Simulation summary

A film with its surfaces parallel to the (001) planes of platinum diarsenide (~11 Å thick) was studied in LDA, where its workfunction equals 4.90 eV.
Within r²SCAN, Cl substituting for O (site 2 of 2) in a sheet of MoO2Br2 (25% Cl) is found to have a conduction band minimum below the vacuum level of 5.82 eV.
Within r²SCAN, the (010) surface of AuCuSn8 [C222] (11.6 Å film) (remark: doubtful: it includes the strain energy of another functional's geometry) is found to have a surface energy per unit area of 0.38 J/m².
Within PBE+D3(BJ), ordered Mg0.25Cd0.25Zn0.5O (010) [Cm] (film thickness 6.6 Å) (remark: doubtful: it includes the strain energy of another functional's geometry) is found to have a surface energy per unit area of 1.33 J/m².
Within PBEsol, a 2D sheet of ordered LaCI0.5Br0.5 is found to have a computed band gap Eg of 0.00 eV.
As measured, ScRu (Pm-3m) has a volume of 16.43 Å³/atom (diffraction). Within PET-MAD-S 1.6 (machine-learned potential), CsCl-type ScRu is found to have a volume per atom of 16.3 Å^3/atom.
Within LDA, a film with its surfaces parallel to the (10-10) planes of lanthanum (about 10 Å thick, with yttrium in place of the outermost lanthanum) is found to have an electronic density of states near the Fermi level (within about 0.2 eV) of 2.038 states/eV per atom.
InGaSbBi (11-20) [R3m] (film thickness 9.1 Å) was studied in PBEsol, where its conduction band minimum below the vacuum level equals 3.94 eV.
CsCl-type nickel monoaluminide (110) (film thickness 10.2 Å) was studied in PW91 (remark: doubtful: it includes the strain energy of another functional's geometry), where its surface energy per unit area equals 1.54 J/m².
The (11-20) surface of Cd2SSe [P3m1] (8.4 Å film) was studied in PBEsol+D3, where its ionization energy equals 5.90 eV.
Within PBE+D3(BJ), NbW3SeS3Te4 [Pm] is found to have a mass density of 8.589 g/cc, an average distance from each atom to its closest neighbor of 2.537 Å, a cell length a of 5.844 Å, a lattice parameter b of 3.334 Å, a cell parameter along the c axis of 13.20 Å and a conventional unit cell angle β of 91.52 degrees.
TiMoSi2 (100) [Imm2] (film thickness 6.2 Å) was studied in PBEsol, where its electronic density of states near the Fermi level (within about 0.2 eV) equals 0.642 states/eV per atom.
Within PBEsol, GdLaO3 [P3m1] is found to have a volume per atom of 14.9 Å^3/atom.
In substituting for Ga (site 2 of 2) in GaAl2As3 [P3m1] (1 in 8) was studied in PET-OMat-S (machine-learned potential), where its substitution energy E_sub equals 0.36 eV.
The Pb_Al defect in Hf2CuAl3 [R-3m] (1 out of 12) was studied in LDA (remark: doubtful: it includes the strain energy of another functional's geometry), where its substitution energy E_sub equals 1.80 eV.
Within PBE, yttrium niobate [P2/c] is found to have an electron effective mass of 1.94 m0.